With optB88-vdW, we obtain for monoclinic LiCrGe2O6 in P2_1/c (remark: in its own antiferromagnetic order) a net moment of 0.00 μB/atom. With RPBE, we obtain for trigonal iron(II) bromide (FeBr2) in P-3m1 (remark: it relaxed far from the starting structure) a net moment of 1.33 μB/atom. Measurements on it find a saturation moment per atom of 1.416 μB (in a saturating field, 4.2 K, magnetization above the metamagnetic transition at 3.15 T). Calculations on cubic ScRh3 in Pm-3m with vdW-DF-cx yield a net moment of 0.00 μB/atom. With DFT (LDA), we obtain for alpha-Li2IrO3 in C2/m (remark: in its own antiferromagnetic order) a net moment of 0.00 μB/atom. Calculations on Ni3(BO3)2 in Pnnm with PBE0 (remark: in its own antiferromagnetic order) yield a net moment of 0.00 μB/atom. With PBE0, we obtain for cubic ytterbium arsenide (YbAs) in Fm-3m a net moment of 0.00 μB/atom. With DFT-HSE06, we obtain for C15 GdFe2 a net moment of 1.07 μB/atom. In experiments on it, the net moment is 1.31 μB/atom (at 5 K, by SQUID magnetometry, on a polycrystal). Calculations on tetragonal dicobalt boride (Co2B) in I4/mcm with revTPSS yield a net moment of 0.73 μB/atom. In experiments on it, the saturation moment per atom is 0.507 μB (Al2Cu type, bulk magnetic measurements). Calculations on NaV2O5 in Pmmn with PBE0 (remark: in its own antiferromagnetic order) yield a net moment of 0.00 μB/atom. Calculations on rock-salt VO in Fm-3m with LAK (remark: in its own antiferromagnetic order) yield a net moment of 0.00 μB/atom. With revPBE, we obtain for B2 YIr in Pm-3m a net moment of 0.00 μB/atom. With r2SCAN-L, we obtain for Ni3P in I-4 a net moment of 0.00 μB/atom.